Simulation summary

- Lu2MgOY [P4/mmm]: DFT (PBEsol) resistivity ρ at 300 K 30.1 micro-ohm cm
- Nb6WZn [I4/mmm]: DFT (PBEsol) resistivity ρ at 300 K 44.6 micro-ohm cm
- GeNbTi [P-62m]: DFT (r2SCAN) (remark: doubtful) resistivity ρ at 300 K 125.0 micro-ohm cm
- AlIr2Mg2 [Immm]: DFT (r2SCAN) resistivity ρ at 300 K 12.3 micro-ohm cm
- B2Co2Mo [I4/mmm]: DFT (PBEsol) resistivity ρ at 300 K 17.9 micro-ohm cm
- Nb2TiMo4 [R3m]: DFT (PBEsol) resistivity ρ at 300 K 11.4 micro-ohm cm
- NOZr3 [R-3]: DFT (PBEsol) resistivity ρ at 300 K 67.6 micro-ohm cm
- AlCa4Ga2 [R-3m]: DFT (PBEsol) resistivity ρ at 300 K 38.7 micro-ohm cm
- Sc2SeTe [R3m]: DFT (r2SCAN) resistivity ρ at 300 K 81.2 micro-ohm cm
- TaV5 [P-3m1]: DFT (PBEsol) (remark: doubtful) resistivity ρ at 300 K 37.5 micro-ohm cm
- CaLu2Ru [P4/mmm]: DFT (PBEsol) resistivity ρ at 300 K 13.4 micro-ohm cm
- Al6HfY [P-6m2]: DFT (PBEsol) resistivity ρ at 300 K 64.5 micro-ohm cm
- La2Ni2Rh [Immm]: DFT (PBEsol) resistivity ρ at 300 K 75.1 micro-ohm cm
- PdTiZr [P4/mmm]: DFT (r2SCAN) resistivity ρ at 300 K 34.8 micro-ohm cm
- SrZn2Ge2 [P-3m1]: DFT (PBEsol) resistivity ρ at 300 K 35.3 micro-ohm cm [experiment: SrZn2Ge2 (I4/mmm): resistivity 53.6 μΩ cm (single crystal, in the basal plane, 295 K, four-probe)]
- Al2AuCaGa [I4mm]: DFT (r2SCAN) resistivity ρ at 300 K 11.2 micro-ohm cm
- MoSi [P4/nmm]: DFT (r2SCAN) resistivity ρ at 300 K 16.3 micro-ohm cm
- Zr6CuSi2 [P-62m]: DFT (r2SCAN) resistivity ρ at 300 K 89.3 micro-ohm cm
- half-Heusler MgPtSb [F-43m]: DFT (r2SCAN) resistivity ρ at 300 K 11.7 micro-ohm cm
- GaPd7 [Fm-3m]: DFT (PBEsol) resistivity ρ at 300 K 17.7 micro-ohm cm
- LaAgInGa2 [Imm2]: DFT (r2SCAN) resistivity ρ at 300 K 25.6 micro-ohm cm
- N2PSnZr4 [P-6m2]: DFT (PBEsol) resistivity ρ at 300 K 19.7 micro-ohm cm
- NiSiTa [F-43m], -2% biaxial strain parallel to (001): DFT (PBEsol) resistivity ρ at 300 K 55.9 micro-ohm cm
- Nb2P4TaW [Fmm2]: DFT (PBEsol) resistivity ρ at 300 K 17.9 micro-ohm cm